Computed values

SrCu2O2 in I41/amd by rSCAN (remark: doubtful: it includes the strain energy of another functional's geometry) => ΔH_f -1.54 eV/atom
V3Mo3Si2 in R-3, No. 148, 2/2 superlattice by TASK => calculated electronic band gap 0.00 eV
RbScSeS in Pc, No. 7, 2/2 superlattice by PET-OMAD-S (machine-learned potential) => atomic volume 25.1 Å³/atom
Mo3MnSn2C2 in P3m1 by r²SCAN => calculated electronic band gap 0.00 eV
BaCaCu2AsSb in Pmm2, 2 + 2 superlattice by GGA-PBEsol => atomic volume 23.8 Å³/atom
BaAuSi in P-6m2, No. 187 by r²SCAN => crystal density 7.380 g/cm3, mean nearest-neighbour distance 2.850 Å, cell length a 4.339 Å, c 5.000 Å, mean bond length at the Ba site for 12-fold coordination 3.539 Å
MoWB in P4/nbm, 2 + 2 superlattice by r2SCAN+SOC => ΔH_f -0.30 eV/atom
PbFCl-type bismuth oxybromide by HSE06+D3(BJ) => calculated electronic band gap 3.06 eV; vs measured: band gap 2.92 eV (experimental value quoted from Springer Materials)
chalcopyrite CuAlS2 in I-42d by PET-OMAD-S (machine-learned potential) => atomic volume 18.0 Å³/atom; vs measured: volume 18.38 Å³/atom (diffraction)
HfTiNi3CuGa2 in P3m1, 1 + 1 superlattice by r2SCAN-L (remark: doubtful: it includes the strain energy of another functional's geometry) => ΔH_f -0.48 eV/atom
Sr2LiCuP2 in Pmm2, 2 + 2 superlattice by HSE => ΔH_f -0.95 eV/atom
Hf2Sc4CuAu in Pmmm, No. 47, 1/1 superlattice by rSCAN (remark: doubtful: it includes the strain energy of another functional's geometry) => ΔH_f -0.25 eV/atom